Calculated properties

Calculations on Ru2CoNi2Si10 (space group R3m) (at 12 GPa) with DFT-PBEsol yield a calculated band gap of 0.0 eV.
Calculations on tetragonal CdZnC4N4S4 (space group I-4, tetragonal) with HSE06@PBE yield a calculated band gap of 4.8 eV.
Calculations on orthorhombic Pd3AlPb2Cl2 (space group Imm2, orthorhombic) with r²SCAN+rVV10 yield a calculated band gap of 0.0 eV.
With DFT (LDA), we obtain for monoclinic Sn2S3Se (space group Pm, monoclinic) ((100) in-plane biaxial strain of +2%) a calculated band gap of 0.6 eV.
With DFT-PBE, we obtain for tetragonal Co3Pt2Ni2 (space group I4/mmm, tetragonal) a calculated band gap of 0.0 eV.
With DFT-r2SCAN, we obtain for orthorhombic CuScSn2O6 (space group Pmm2, orthorhombic) a calculated band gap of 0.0 eV.
Calculations on trigonal LaF3 (space group P-3m1, trigonal) (at 12 gigapascals) with RPBE yield a calculated band gap of 6.9 eV. Experimentally, LaF3 (P-3c1) at ambient pressure has a band gap of 9.7 eV.
Calculations on an ultrathin sheet of SnSb2S2Te2 (biaxial strain ε_∥ = -1%) with r²SCAN+rVV10 yield a calculated band gap of 0.5 eV.
With PBEsol0, we obtain for orthorhombic Mg3FeSi2O8 (space group Pmc2_1, orthorhombic) ((001) in-plane biaxial strain of +2%) a calculated band gap of 4.2 eV.
With DFT-PBEsol, we obtain for orthorhombic ZrTiO4 (space group Cmmm, orthorhombic) (+1% biaxial strain parallel to (001), zero out-of-plane strain) a calculated band gap of 2.1 eV. Measurements on unstrained ZrTiO4 (alloy, Pbcn) find a band gap of 3.65 eV (diffuse reflectance at room temperature).
With DFT-PBEsol, we obtain for MgZnO2 (space group R-3m) a calculated band gap of 2.8 eV. When Mg0.5Zn0.5O (alloy) is measured, the band gap is 4.5 eV (film, metastable solid solution).
Calculations on tetragonal V2O5 (space group I4/mmm, tetragonal) (at 10 gigapascals) with DFT-r2SCAN yield a calculated band gap of 0.0 eV. Experiment gives V2O5 (Pmmn) at ambient pressure an optical gap of 2.31 eV (powder, diffuse reflectance).
Calculations on wurtzite GaN (space group P6_3mc, hexagonal) (-1.5% strain applied along the [0001] axis) with DFT-PBE yield a calculated band gap of 2.0 eV. When unstrained GaN (P63mc) is measured, the band gap is 3.45 eV (298 K, direct).
Calculations on rhombohedral Zr2CN (space group R-3m, rhombohedral) ((0001) in-plane biaxial strain of -1%) with LAK yield a calculated band gap of 0.0 eV.
With PBE0@PBE, we obtain for La5YO9 (space group P3m1) (-0.75% biaxial strain in the (11-20) plane) a calculated band gap of 6.5 eV.
With HSEsol, we obtain for rhombohedral Al2PSb (space group R3m, rhombohedral) a calculated band gap of 1.0 eV.
With vdW-DF-C09, we obtain for monoclinic Mg3ZnO4 (space group C2/m, monoclinic) ((001) in-plane biaxial strain of -3.6%) a calculated band gap of 3.6 eV.
With DFT-r2SCAN, we obtain for tetragonal TiMn4Al8 (space group I4/mmm, tetragonal) a calculated band gap of 0.0 eV.
With RPBE, we obtain for rhombohedral Ti3V2CN4 (space group R3m, rhombohedral) (at 6 gigapascals) a calculated band gap of 0.0 eV.
Calculations on trigonal W3MoFe8 (space group P3m1, trigonal) ((10-10) in-plane biaxial strain of +2%) with DFT-PBE (remark: doubtful) yield a calculated band gap of 0.0 eV.
Calculations on rhombohedral ZrTi3N4 (space group R-3m, rhombohedral) with DFT-r2SCAN yield a calculated band gap of 0.0 eV.
With DFT-PBEsol, we obtain for In4GaAs3Sb2 (space group Cm) (+1.6% biaxial strain in the (010) plane, other dimensions held) a calculated band gap of 0.0 eV.
With HSE06@PBE, we obtain for LiGaO2 (space group P4/mmm) a calculated band gap of 3.3 eV. Experimentally, LiGaO2 (orthorhombic, Pna21) has a band gap of 5.6 eV.
Calculations on monoclinic Au3Ag2In2Sn3 (space group Pm, monoclinic) (at 1.5 gigapascals) with optB88-vdW yield a calculated band gap of 0.0 eV.